stannite Cu₂BeSnS₄, (111) surface by r2SCAN (remark: may be polar) → surface energy 0.5 J/m²
orthorhombic BaZn₂Si₂O₇ (Cmcm) by r2SCAN → volume 14 Å³ per atom [experimental value: BaZn2Si2O7 (Cmc21): volume 13.93 Å³/atom (diffraction)]
CaNi3 (R-3m) by revTPSS (remark: the magnetic order is undecided) → largest atomic moment 0.41 μB, magnetisation 0.19 T, size of the spin polarisation at Fermi level 44 %, lead of parallel spins over the best other order 1 meV per magnetic atom
tetragonal La₅SbTe₃I (I4mm) by r2SCAN+rVV10 → formation energy -1.7 eV per atom
wulfenite (PbMoO₄) (I4₁/a) by r2SCANh → volume 15 Å³ per atom [experimental value: volume 14.90 Å³/atom (diffraction)]
HfZr7 (P-6m2) by r2SCAN → shear modulus 44 GPa, Young's modulus 114 GPa
monoclinic Cu₂Ta₄O₁₁ (C2/c) by r2SCAN → lattice thermal conductivity in its best direction at 300 K by the Boltzmann equation in r2SCAN 2.13 W/(m K)
monoclinic Zr₂BeAs (P2₁/m) by r2SCAN → product of λ and the phonons' mean square energy 273.2 meV², logarithmic mean energy of the phonons that couple in r2SCAN 23.0 meV
kesterite Cu₂ZnSnSe₄ (I4̄) by r2SCAN → free path beyond which half of the heat is carried at 300 K by the Boltzmann equation in r2SCAN 226.4 nm, share of the heat-carrying phonons' scattering that is by four-phonon collisions at 300 K by the Boltzmann equation in r2SCAN 16.9 %
trigonal Sc₃PtCu₂ (P3̄m1) by PBEsol → formation energy -0.6 eV per atom
monoclinic CsPdBi (P2₁/m) by r2SCAN+rVV10 → shear modulus 9 GPa, Young's modulus 25 GPa
cubic ScNi (Pm3̄m), wavelength: 250, thickness: 10 by PBEsol, for the best-conducting or the mean polarisation (remark: above a zero of ε1 at 1.94 eV that is too damped to count) → energy of the lowest plasmon for the best-conducting or the mean polarisation 12.88 eV